Simulation summary

At the DFT (r2SCAN) level, LaMg2Ni9 [R-3m] (elements: metals) shows an energy cost of the most favourable interchange of two atoms of different species of 0.81 eV.
According to DFT (r2SCAN), triclinic Na4S20W5 [No. 1] has a volume per atom of 25 Å3/atom.
At the DFT (r2SCAN) level, Rb2NpO4 [I4/mmm] shows a volume per atom of 19 Å3/atom.
At the DFT (r2SCAN) level, rhombohedral CoFeSiTi [No. 166] shows a total magnetic moment per atom of 0.0 Bohr magnetons per atom. Measurements on CoFeSiTi (F-43m) find a saturation moment per atom of 0.3108 μB (magnetometry).